First-principles data

* InGa3Al4N6P2 (No. 8): PBEsol Ga2Al2N3P–In2Al2N3P mixing energy (Cmm2 endmembers as reference) 14.25 meV per atom
* FrAu3Se2 (No. 164), iodine substituting for selenium (I_Se), 1-in-12 replacement: PET-MAD-S 1.6+D3(BJ) (machine-learned potential) (remark: doubtful: it relaxed to a cell whose proportions differ from the given one's by over 8%) substitution energy 0.6 eV
* Sn3ZnO4 (Pm): LDA V/N 17 Å^3/atom
* beta-GaS, ruthenium substituting for gallium (Ru_Ga), 1-in-16 replacement: rev-vdW-DF2 calculated max. energy gap near EF 0.220 eV, calculated E_LUMO − E_HOMO 0.000 eV; vs observed: undoped GaS (P63/mmc): band gap 2.5 eV
* Cs2ZnSnTe4 (I-42m), (100) surface, 4.5 Å film: r2SCAN surface energy per unit area 0.2 J/m^2
* Ti3Nb3GeSi2 (No. 189): LDA+SOC DOS near EF (about ±0.4 eV) 0.788 states/eV per atom
* SrRh2Zn2 (No. 139), (1 0 0) slab, 10.6 Å thick: PBEsol DOS near EF (about ±0.2 eV) 0.700 states/eV per atom
* keatite (SiO2) (P43212), F substituting for O (site 1 of 3), 1 in 24: HSE06 (remark: doubtful: the result may have an error that comes from the set-up or the analysis) ⟨d⟩ from the doped site to its 2 NNs 2.051 Å
* TiAl3 (No. 139), indium substituting for aluminum (In_Al) (site 3 of 5), doped with 8.33% indium: BEEF-vdW DOS near EF (about ±0.4 eV) 0.401 states/eV per atom
* Y2Rh3Au (No. 166), neutral yttrium vacancy (V_Y), 24-atom host supercell, chemical potentials taken from the elemental phases: PET-OMAD-S (machine-learned potential) formation enthalpy 2.4 eV
* Cs4RbCuSb2 (No. 166), neutral antimony vacancy (V_Sb), 32-atom host supercell, chemical potentials taken from the elemental phases: r2SCAN+D3(BJ) formation enthalpy 3.7 eV
* SrPdAgAs2 (No. 129), (1 0 0) slab, 8.8 Å thick: PBEsol calculated band gap 0.0 eV
* Pd2OCl2 (No. 141): PBE0 calculated max. energy gap near EF 3.260 eV, calculated E_LUMO − E_HOMO 3.260 eV
* ScNbGe (No. 139), (0 0 1) slab, 22.2 Å thick: r2SCAN+SOC surface energy per unit area 1.0 J/m^2
* NbV3Te8 (R-3m): r2SCAN+D3(BJ) total magnetic moment per atom 0.4 μ_B/atom
* MgGeO3 (No. 11), two-dimensional (2D) nanosheet, thickness 1 layer: rev-vdW-DF2 calculated band gap 3.7 eV; vs observed: bulk MgGeO3 (Pbca): optical gap 5.68 eV (polycrystal, 295 K, diffuse reflectance)